First-principles data

GeSi2 (space group I-4m2, tetragonal); r2SCAN meta-GGA; cell volume per atom: 20.9 A^3/atom
GeSb2SeTe3 (space group R3m); DFT-LDA; cell volume per atom: 28.5 A^3/atom
In3As2Sb (space group F222, orthorhombic); DFT (PBEsol); cell volume per atom: 30.3 A^3/atom
Al6AgNi3 (space group P-3m1, trigonal); EAM (force field); cell volume per atom: 16.7 A^3/atom
InP (space group I-4m2, tetragonal); PBE+D3(BJ); cell volume per atom: 25.6 A^3/atom; vs expt.: InP (F-43m): volume 25.27 Å³/atom (diffraction)
ordered In0.5Ga0.5Sb (space group P3m1, trigonal); PET-OMAD-S (machine-learned potential); cell volume per atom: 31.5 A^3/atom
Mg2H4MoWO10 (space group P1, triclinic); DFT (PBEsol); cell volume per atom: 11.8 A^3/atom
Ta2LiNaO6 (space group R3, rhombohedral); DFT (PBE); cell volume per atom: 11.6 A^3/atom
ZrTi3VN5 (space group I4mm); DFT (PBE); cell volume per atom: 10.0 A^3/atom
ordered PtGe0.5Si0.5 (space group Pmma, orthorhombic); PET-OMat-S (machine-learned potential); cell volume per atom: 15.8 A^3/atom
Nb2WMo2 (space group R-3m); DFT (PBEsol); cell volume per atom: 16.2 A^3/atom
ordered Sn0.75Si0.25C (space group P-43m, cubic); PET-OMat-S (machine-learned potential); cell volume per atom: 14.7 A^3/atom
Hf2TiMoSi8 (space group P2); DFT (PBE); cell volume per atom: 15.0 A^3/atom
CdZnHg3SeTe4 (space group Cm, monoclinic); DFT (PBEsol); cell volume per atom: 32.7 A^3/atom
ordered Mg3As0.5P1.5 (space group R-3m, rhombohedral); PW91; cell volume per atom: 22.3 A^3/atom
ordered In0.6Ga0.4As (space group Cm, monoclinic); DFT (PBE); cell volume per atom: 27.2 A^3/atom
Si2GeSn (space group R3m); DFT (PBEsol); cell volume per atom: 24.1 A^3/atom
ordered Sc0.5Al0.5N (space group C2/m, monoclinic); PET-MAD-S 1.6 (machine-learned potential); cell volume per atom: 9.8 A^3/atom
Pb2GeSiO8 (space group I-4); DFT (PBEsol); cell volume per atom: 11.0 A^3/atom
ordered Sn0.5Si0.5O2 (space group I-4, tetragonal); PET-MAD-S 1.6 (machine-learned potential); cell volume per atom: 18.1 A^3/atom
TiZrBa2O6 (space group Fm-3m, cubic); DFT-LDA; cell volume per atom: 13.2 A^3/atom
ordered Al0.5Ga0.5H3 (space group Imma, orthorhombic); r2SCAN meta-GGA; cell volume per atom: 11.8 A^3/atom
rock-salt HfN; r2SCAN meta-GGA; cell volume per atom: 11.6 A^3/atom; vs expt.: volume 11.53 Å³/atom (diffraction)
2H-SnS2 (space group P-3m1, trigonal); PBE+D3(BJ); cell volume per atom: 22.5 A^3/atom